Simulation summary

Calculations on the (100) surface of rutile TiO2 [P42/mnm] (6.9 Å film) with rigid-ion Morse (force field) yield a surface energy per unit area of 1.8 J m-2. Experimentally, TiO2 (rutile, P42/mnm) has a mean surface energy of 2.2 J/m² (surface enthalpy).
Calculations on a nanosheet of silicon carbide [No. 187] (layer number N = 1) with LAK yield a calculated minimum direct band gap of 2.919 eV. Measurements on bulk SiC (3C, F-43m) find a smallest direct gap of 6.0 eV (298 K).
Calculations on the (010) surface plane of monoclinic zirconium dioxide (d_slab = 7.9 Å) with PBE0@PBE yield a calculated minimum direct band gap of 4.301 eV. In experiments on bulk ZrO2 (monoclinic, P21/c), the smallest direct gap is 5.3 eV (electron energy loss spectroscopy).
Calculations on the (010) surface plane of InGaAlAs3 [No. 44] (d_slab = 4.1 Å) with PBEsol yield a surface energy per unit area of 0.6 J m-2.
With r2SCAN, we obtain for the (110) surface plane of zincblende gallium bismuthide (d_slab = 13.4 Å) a surface energy per unit area of 0.4 J m-2.
With HSE06+D3(BJ), we obtain for CdZn2SSe2 [No. 8] a calculated minimum direct band gap of 2.028 eV.
With PBEsol, we obtain for cubic scandium mononitride a cell volume per atom of 11 A^3/atom. Experimentally, it has a volume of 10.94 Å³/atom (diffraction).
With MACE-MPA-0 (machine-learned potential), we obtain for InAl2P3 [No. 36] a formation enthalpy of -0.5 eV/atom.
With PET-OMat-S (machine-learned potential), we obtain for Cu substituting for Ni (site 2 of 2) in RuCoNi2Si8 [P2/m] (1 in 4) an energy of substitution of 1.4 eV.
With PBEsol, we obtain for the (110) surface plane of copper (d_slab = 8.8 Å) a surface energy per unit area of 1.9 J m-2. Experimentally, Cu (Fm-3m) has a mean surface energy of 1.72 J/m² (solid at melting point).
With PBEsol, we obtain for a (010)-cut slab of TiMo (~12 Å thick ({110} of the parent cubic lattice), outermost Ti replaced by Ta) a D(E) averaged from about 0.2 eV below to about 0.2 eV above EF of 1.107 states/eV per atom.
Calculations on a sheet of InTe [R3m] (1 layer) with r²SCAN+rVV10 (remark: doubtful: it includes the strain energy of another functional's geometry) yield a formation enthalpy of -0.4 eV/atom.